Calculated properties

Measurements on Ag2Se (P212121) find a hole mass of 0.54 m_e. r2SCAN, averaged at 300 K gives Ag2Se [Pbcm, No. 57] a mean hole mass of 0.85 mₑ. r2SCAN, averaged at 300 K gives Sr3PbS4 [I4/mmm, No. 139] a mean hole mass of 0.30 mₑ. In experiments on MnTe (hexagonal, P63/mmc), the hole mass is 0.47 m_e (5e+19 carriers per cm³, 77 to 240 K, p-type, from thermopower). r2SCAN+rVV10, averaged at 300 K gives MnTe [F-43m] a mean hole mass of 3.76 mₑ. Experimentally, CuInS2 (I-42d) has a hole mass of 1.3 m_e (roquesite, Hall effect) and an electron mass of 0.16 m_e. a calculation of effective masses (r2SCAN on HSE06's structure, without spin-orbit coupling) gives chalcopyrite CuInS2 [I-42d] a mean hole mass of 1.04 mₑ, a density-of-states mass of the electrons of 0.10 mₑ, an electron mass in the lightest direction of 0.11 mₑ, an electron mass in the heaviest direction of 0.11 mₑ, an electrons' distance to the next band at their edge of 1.95 eV and a density-of-states mass of the holes of 1.71 mₑ. r2SCAN, averaged at 300 K gives Li2GeTeO6 [R3, No. 146] a mean hole mass of 6.10 mₑ. When ZnSnAs2 (I-42d) is measured, the hole mass is 0.5 m_e (preliminary value). a calculation of effective masses (r2SCAN on HSE06's structure, without spin-orbit coupling) predicts that chalcopyrite ZnSnAs2 [I-42d, No. 122] has a mean hole mass of 0.38 mₑ, a density-of-states mass of the electrons of 0.03 mₑ, an electron mass in the lightest direction of 0.03 mₑ, an electron mass in the heaviest direction of 0.03 mₑ, an electrons' distance to the next band at their edge of 1.24 eV and a density-of-states mass of the holes of 0.96 mₑ. r2SCAN+D4, averaged at 300 K predicts that CuTeSeCl [P21/c] has a mean hole mass of 2.37 mₑ. r2SCAN+rVV10, averaged at 300 K gives ordered GaAs0.75P0.25 [P-43m, No. 215] a mean hole mass of 0.37 mₑ. r2SCAN+rVV10, averaged at 300 K gives InGaHfS5 [P-3m1] a mean hole mass of 2.54 mₑ. a calculation of effective masses (r2SCAN on HSE06's structure, without spin-orbit coupling) gives KInS2 [R-3m, No. 166] a mean hole mass of 0.91 mₑ, a density-of-states mass of the electrons of 0.28 mₑ, an electron mass in the lightest direction of 0.25 mₑ, an electron mass in the heaviest direction of 0.35 mₑ, an electrons' distance to the next band at their edge of 2.05 eV and a density-of-states mass of the holes of 5.76 mₑ. r2SCAN, averaged at 300 K predicts that BeSi2CN2 [Cm] has a mean hole mass of 0.71 mₑ. r2SCAN+rVV10, averaged at 300 K predicts that Te3Cl2 [P2_1/c, No. 14] has a mean hole mass of 1.31 mₑ.